Simulation summary

At the PBE+D3(BJ) level, Bi2Te3 (R-3m) shows a lattice parameter along the a axis of 4.386 Å, a lattice parameter c of 30.27 Å, a mass density of 7.910 g cm⁻³ and an average nearest-neighbor distance of 3.104 Å. When it is measured, a = 4.375, c = 30.39 Å (tellurobismuthite) and the density is 7.815 g/cm³ (tellurobismuthite). At the DFT-LDA level, Zn₂MgO₃ (P3m1, trigonal) shows a lattice parameter along the a axis of 3.194 Å, a lattice parameter c of 7.773 Å, a mass density of 4.909 g cm⁻³ and an average nearest-neighbor distance of 1.948 Å. According to PBE+D3(BJ), AlBNSb (P-6m2, hexagonal) has a lattice parameter along the a axis of 3.479 Å, a lattice parameter c of 6.121 Å, a mass density of 4.493 g cm⁻³ and an average nearest-neighbor distance of 2.008 Å. At the DFT (PBEsol) level, PbGeCSi (R3m, rhombohedral) (pressurized to 4 GPa) shows a lattice parameter along the a axis of 3.100 Å, a lattice parameter c of 24.59 Å, a mass density of 7.786 g cm⁻³, an average nearest-neighbor distance of 2.170 Å, a minimum first-shell coordination distance d_min of Si of 1.847 Å and a longest center-to-vertex distance in the Si coordination polyhedron of 1.847 Å. According to DFT (PBE), In₂Au₃ (P-3m1, trigonal) (+2.4% equibiaxial strain in (0001)) has a lattice parameter along the a axis of 4.808 Å, a lattice parameter c of 5.671 Å, a mass density of 12.00 g cm⁻³, an average nearest-neighbor distance of 2.828 Å, a minimum first-shell coordination distance d_min of In of 2.789 Å and a longest center-to-vertex distance in the In coordination polyhedron of 3.474 Å. In experiments on unstrained In2Au3 (P-3m1), a = 4.537, c = 5.659 Å (X-ray diffraction). At the PBE+U level, CuFeSe2O8 (C2/m) shows a lattice parameter along the a axis of 8.271 Å, a b of 5.602 Å, a lattice parameter c of 6.797 Å and a conventional unit-cell parameter β of 92.60 deg. According to DFT-LDA, LaNdH6 (R-3m) has a lattice parameter along the a axis of 3.789 Å, a lattice parameter c of 18.57 Å, a mass density of 6.238 g cm⁻³, an average nearest-neighbor distance of 2.275 Å, a minimum first-shell coordination distance d_min of La of 2.337 Å and a longest center-to-vertex distance in the La coordination polyhedron of 2.364 Å. According to PBE+D3(BJ), AuInI4 (C2/m) (at 1 GPa) has a lattice parameter along the a axis of 13.34 Å, a b of 4.186 Å, a lattice parameter c of 7.241 Å, a mass density of 6.838 g cm⁻³, an average nearest-neighbor distance of 2.929 Å and a minimum first-shell coordination distance d_min of I of 2.911 Å. According to DFT (PBEsol), TaNbAsP (Pmm2) has a lattice parameter along the a axis of 3.354 Å, a b of 3.397 Å, a lattice parameter c of 11.45 Å, a mass density of 9.667 g cm⁻³, an average nearest-neighbor distance of 2.540 Å and a minimum first-shell coordination distance d_min of P of 2.512 Å. At the DFT (PBEsol) level, NbTa₂VO₈ (Cmm2, orthorhombic) shows a lattice parameter along the a axis of 6.731 Å, a b of 6.797 Å, a lattice parameter c of 5.960 Å, a mass density of 7.719 g cm⁻³, an average nearest-neighbor distance of 1.995 Å and a minimum first-shell coordination distance d_min of O of 1.981 Å. According to DFT (PBE), Ni7Zn6Ge2 (Fd-3m) has a lattice parameter along the a axis of 11.51 Å. Experiment gives it a = 11.469 Å (filled Ni2Ti type, X-ray diffraction). At the DFT (PBEsol) level, Nb₂TaP₃ (I4/mmm, tetragonal) (pressurized to 4 GPa) shows a lattice parameter along the a axis of 3.526 Å, a lattice parameter c of 14.98 Å, a mass density of 8.199 g cm⁻³, an average nearest-neighbor distance of 2.471 Å, a minimum first-shell coordination distance d_min of P of 2.465 Å and a longest center-to-vertex distance in the P coordination polyhedron of 2.551 Å. At the DFT (PBEsol) level, rhombohedral germanium monotelluride (+0.5% strain applied along the [11-20] axis) shows a lattice parameter along the a axis of 4.164 Å, a lattice parameter c of 10.45 Å, a mass density of 6.338 g cm⁻³, an average nearest-neighbor distance of 2.828 Å, a minimum first-shell coordination distance d_min of Ge of 2.828 Å and a longest center-to-vertex distance in the Ge coordination polyhedron of 3.125 Å. Measurements on unstrained GeTe (rhombohedral, R3m) find a = 4.17, c = 10.66 Å and a density of 6.19 g/cm³. At the DFT (PBE) level, wurtzite indium(III) antimonide (P6₃mc, hexagonal) (-0.5% equibiaxial strain in (11-20)) shows a lattice parameter along the a axis of 4.668 Å, a lattice parameter c of 7.661 Å, a mass density of 5.411 g cm⁻³, an average nearest-neighbor distance of 2.864 Å, a minimum first-shell coordination distance d_min of Sb of 2.864 Å and a longest center-to-vertex distance in the Sb coordination polyhedron of 2.871 Å. As measured, InSb (P63mc) has a = 4.571, c = 7.522 Å (nanostructure, X-ray diffraction). As measured, unstrained InSb (cubic -43m, F-43m) has a density of 5770 kg/m³. At the DFT (PBE) level, PdHfSi (Pnma, orthorhombic) shows a lattice parameter along the a axis of 6.601 Å, a b of 3.894 Å, a lattice parameter c of 7.610 Å, a mass density of 10.63 g cm⁻³, an average nearest-neighbor distance of 2.578 Å and a minimum first-shell coordination distance d_min of Pd of 2.495 Å. Measurements on it find a = 6.57, b = 3.874, c = 7.565 Å (diffraction, on the paper's own axes). At the PBE+U level, Pt₂EuC₂ (Fddd, orthorhombic) shows a lattice parameter along the a axis of 5.446 Å, a b of 10.12 Å and a lattice parameter c of 10.98 Å. According to DFT (PBE), BiNi₂Tb₅ (I4/mcm, tetragonal) has a lattice parameter along the a axis of 7.737 Å and a lattice parameter c of 13.52 Å. At the DFT (PBEsol) level, Mn₃CoLi₂O₈ (R3m, rhombohedral) (+0.5% equibiaxial strain in (0001)) shows a lattice parameter along the a axis of 5.720 Å, a lattice parameter c of 14.04 Å, a mass density of 4.579 g cm⁻³, an average nearest-neighbor distance of 1.888 Å, a minimum first-shell coordination distance d_min of Co of 1.879 Å and a longest center-to-vertex distance in the Co coordination polyhedron of 1.947 Å. According to DFT (PBE), Sn₂GeSiO₈ (Cmm2, orthorhombic) has a lattice parameter along the a axis of 6.485 Å, a b of 6.501 Å, a lattice parameter c of 6.059 Å, a mass density of 6.060 g cm⁻³, an average nearest-neighbor distance of 1.890 Å and a minimum first-shell coordination distance d_min of Ge of 1.911 Å. At the DFT (PBEsol) level, beta′-AgMg (pressurized to 8 GPa) shows a lattice parameter along the a axis of 3.187 Å, a mass density of 6.782 g cm⁻³, an average nearest-neighbor distance of 2.760 Å, a minimum first-shell coordination distance d_min of Ag of 2.760 Å, a longest center-to-vertex distance in the Ag coordination polyhedron of 2.760 Å and a ΔV/V of -8.461 %. In experiments on AgMg (beta', Pm-3m) at ambient pressure, the density is 6.089 g/cm³ (single crystal, 150 K). In experiments on AgMg (B2, Pm-3m) at ambient pressure, a = 3.32 Å. At the DFT (PBE) level, Al₅In₂BN₈ (P3m1, trigonal) (pressurized to 4.5 GPa) shows a lattice parameter along the a axis of 3.150 Å, a lattice parameter c of 20.62 Å, a mass density of 4.570 g cm⁻³, an average nearest-neighbor distance of 1.850 Å, a minimum first-shell coordination distance d_min of N of 1.491 Å and a longest center-to-vertex distance in the N coordination polyhedron of 2.068 Å. At the DFT (PBE) level, Co₂CS (Pmn2₁, orthorhombic) shows a lattice parameter along the a axis of 2.764 Å, a b of 6.175 Å, a lattice parameter c of 5.213 Å, a mass density of 6.045 g cm⁻³, an average nearest-neighbor distance of 1.969 Å and a minimum first-shell coordination distance d_min of C of 1.834 Å. According to DFT (PBE), TiSnBa₂O₆ (P4/mmm, tetragonal) (-3% equibiaxial strain in (001)) has a lattice parameter along the a axis of 3.996 Å, a lattice parameter c of 8.382 Å, a mass density of 6.666 g cm⁻³, an average nearest-neighbor distance of 2.166 Å, a minimum first-shell coordination distance d_min of Ba of 2.825 Å and a longest center-to-vertex distance in the Ba coordination polyhedron of 2.943 Å. According to DFT (PBE), HfZrN2 (P-6m2) (P-6m2 order with 17% unlike pairs) has a lattice parameter along the a axis of 3.172 Å, a lattice parameter c of 16.42 Å, a mass density of 10.36 g cm⁻³ and an average nearest-neighbor distance of 2.280 Å.